Computed values

- CoTa$_2$ (#140): rVV10 density of states within about 0.2 eV of the Fermi energy 0.881 states/eV per atom
- KSTl (#156): r2SCAN meta-GGA ρ$_{calc}$ 4.761 g/cc, average nearest-neighbor distance 2.928 Å, a-axis length 4.255 Å, cell parameter along the c axis 6.130 Å, average of the 3 shortest interatomic distances from the K site 3.066 Å
- GaAl3N4 (P-43m), +1.5% biaxial strain in the (001) plane: G0W0+BSE refractive index at 589 nm including excitonic effects 2.259
- HfInN$_2$ (#123): DFT-LDA cell volume per atom 12.1 Å³/atom
- hexagonal CdS, -2.25% uniaxial strain along [1-100], other dimensions held: DFT-LDA wavenumber of the lowest-lying optical phonon at the Brillouin zone centre (negative if imaginary) 35.52 cm-1
- anti-K2NiF4-type Ca$_4$OSb$_2$: HSE06 hybrid DFT cell volume per atom 25.6 Å³/atom [observed: volume 25.53 Å³/atom (diffraction)]
- S$_3$Se$_3$Sn$_4$Te$_2$ (#156): r2SCAN+D3(BJ) cell volume per atom 26.8 Å³/atom
- AsGa$_4$P$_3$ (#156), +1% biaxial strain in the (11-20) plane, other dimensions held: r2SCAN+D4 computed electronic band gap 1.34 eV [observed: GaP0.75As0.25 (alloy, F-43m): band gap 2.12 eV (300 K, indirect, single-crystal epitaxial film, optical measurement)]
- CdS$_2$Zn (#156), +2% biaxial strain in the (0001) plane, other dimensions held: DD-PBE0 computed minimum vertical band gap 2.438 eV
- Al$_2$W (#63): DFT (PBEsol) computed electronic band gap 0.00 eV
- AlO$_8$ScTa$_2$ (#44): MS1 ΔH$_f$ -3.11 eV atom⁻¹
- Ti4CuAg (P4/mmm): HSE06 hybrid DFT cell volume per atom 16.2 Å³/atom
- InGaAl2Sb2As2 (Cm): r2SCAN meta-GGA cell volume per atom 27.2 Å³/atom
- AuCa$_4$Cu (#97): DFT (PBEsol) wavenumber of the lowest-lying optical phonon at the Brillouin zone centre (negative if imaginary) -43.89 cm-1
- Cs$_2$HgS$_4$Sn (#5): DFT (PBEsol) bulk elastic modulus 24 GPa
- AsGaInP (#115), -1.5% uniaxial strain along [001]: HSE06 hybrid DFT computed minimum vertical band gap 1.228 eV, E$_{strained}$ − E$_{unstrained}$ 1.275 meV per atom, axial stress under uniaxial loading (tensile positive) -1.103 GPa